Computed values

Q: What does AM05+U+SOC give for C2N2NiSe2 (space group #12)?
A: The net spin moment is 0.3 μB per atom.

Q: What does DFT-LDA give for Cd3PbSe4 (space group #8)?
A: The volume is 28 Å^3/atom.

Q: What does HSE give for GeNiPtSi (space group #25) (at 2.5 GPa)?
A: The lowest zone-center optical phonon frequency (negative if imaginary) is 129.5 cm⁻¹.

Task: estimate the r²SCAN+rVV10 result for LaIrNi (space group Imma).
Answer: volume 17 Å^3/atom

Experiment gives RuAl (Pm-3m) a volume of 13.39 Å³/atom (diffraction).
Q: What does r²SCAN+rVV10 give for B2 RuAl (space group Pm-3m)?
A: The volume is 13 Å^3/atom.

Q: What does r²SCAN give for CuSe2Ti3Zr3 (space group #189)?
A: The ρ_ab (phonon-limited, 300 K) is 155.0 μΩ-cm, the ρ_c (phonon-limited, 300 K) is 20.22 μΩ-cm, the e-ph coupling constant is 0.246 and the mean free path of electrons at 300 K is 5.688 nm.

Q: What does r²SCAN+rVV10 give for MgHg2Se2Te (space group Imm2)?
A: The average electron effective mass is 0.05 m₀.

Task: estimate the GGA-PBEsol result for Ag2AlBSe4 (space group #82).
Answer: average electron effective mass 0.13 m₀

Task: estimate the vdW-DF2 result for CuMgZn (space group #6).
Answer: density of electronic states g(E) within roughly 0.2 eV on either side of the Fermi level 0.301 states/eV per atom

Q: What does r²SCAN give for Zn2SSe (space group P3m1) (at 1 GPa)?
A: The volume is 21 Å^3/atom.

Task: estimate the MN12-L result for Ga4MgO8Zn (space group #216) (remark: doubtful).
Answer: m_h* (harmonic average over directions) 2.966 m₀

Q: What does PET-OMAD-S (machine-learned potential) give for AgBaCdGe2 (space group #119)?
A: The incompressibility is 57 GPa.

Q: What does MGGAC give for Cs3F6Sb (space group #146) (remark: doubtful)?
A: The m_h* (harmonic average over directions) is 5.075 m₀.

Q: What does PET-OMat-S (machine-learned potential) give for BiCdPSi (space group #24) (-1.2% uniaxial strain along [010])?
A: The lowest zone-center optical phonon frequency (negative if imaginary) is 30.01 cm⁻¹.

Q: What does PBEsol+D3 give for F4PbSr (space group #166)?
A: The formation energy per atom is -3.4 eV per atom.

Q: What does GGA-PBEsol give for AgZn2Zr (space group #216)?
A: The volume is 16 Å^3/atom.